DFT results

compound; symmetry; case; observed; method; remark; result
chalcostibite CuSbS2; -; -; smallest direct gap = 1.45 eV (powder, diffuse reflectance); HSE06+D3; -; "calculated Eg^dir 1.827 eV; median optical transition energy 4.557 eV"
SrTi3O7; P21/m; uniaxial [100] strain of +1%; -; r2SCAN meta-GGA; -; calculated Eg^dir 3.191 eV
Li4H16Sb3PC4O12; P1; -; -; HISS; -; calculated Eg^dir 6.030 eV
SnMoS4; -; 2D slab, under an in-plane biaxial strain of +1.6%; -; HSE12s; -; calculated Eg^dir 0.275 eV
Ag3CuSe2; R32; under biaxial strain of -1.5% in the (11-20) plane; -; r2SCAN meta-GGA; doubtful: the gap is so narrow that the bands may be crossed or inverted; calculated Eg^dir 0.435 eV
Fr2NiF6; Fm-3m; -; -; DSH; -; calculated Eg^dir 8.193 eV
InSbSeTe2; R3m; -; -; rev-vdW-DF2; doubtful: the gap is so narrow that the bands may be crossed or inverted; calculated Eg^dir 0.154 eV
ordered Cd0.25Hg0.5Zn0.25Te; I-4; under biaxial strain of -1.6% in the (001) plane; -; CAM-B3LYP; -; calculated Eg^dir 2.952 eV
HgGaCl4; P-1; -; -; B3PW91; -; calculated Eg^dir 4.451 eV
Ba4As2S; Fd-3m; -; -; PBE0; -; calculated Eg^dir 2.174 eV
SrMgO4; C2; +0.5% biaxial strain in the (100) plane; -; TASK; -; calculated Eg^dir 4.807 eV
InSbS2; C2/m; at the lattice parameters of InSbSe2; -; sX-LDA; -; calculated Eg^dir 0.842 eV
Ca5P8; C2/m; under biaxial strain of -1% in the (001) plane; -; DSH; -; calculated Eg^dir 1.934 eV
Sc2C2N4O; C2/c; -; -; r2SCAN meta-GGA; -; calculated Eg^dir 3.306 eV
scheelite LuNbO4; -; -; -; SCAN; -; calculated Eg^dir 4.367 eV
Se; R-3; pressure: 1.5 GPa; Se (P3221) at ambient pressure: smallest direct gap = 1.95 eV (at an unstated temperature); LC-ωPBE; -; calculated Eg^dir 7.013 eV
Sr2NCl; R-3m; -; -; DFT-LDA; -; calculated Eg^dir 1.784 eV
In5As3S3; Pmm2; -; -; B1WC; -; "calculated Eg^dir 1.077 eV; median optical transition energy 4.992 eV"
ordered Cd0.5Hg0.25Zn0.25Te; Cm; shear strain of +4.5% between the [001] and [010] directions; -; B1WC; -; calculated Eg^dir 0.970 eV
InNbO4; P2/c; -; -; DFT (PBEsol); -; calculated Eg^dir 3.394 eV
Ga4NPAs2; P-4m2; -; -; HSE06 hybrid DFT; -; "calculated Eg^dir 0.803 eV; median optical transition energy 5.413 eV"
Ba3Pb5O8; I4mm; -; -; HSE06 hybrid DFT; -; "calculated Eg^dir 2.750 eV; hole effective mass (harmonic mean over directions) 1.856 mₑ; median optical transition energy 6.083 eV"
C6H5FN2; P-1; -; -; r²SCAN+D4; -; calculated Eg^dir 3.850 eV
anti-CdCl2-type Cs2O; -; -; smallest direct gap = 2.2 eV (powder, 4.2 K, optical absorption); PBE0@PBE; -; calculated Eg^dir 3.635 eV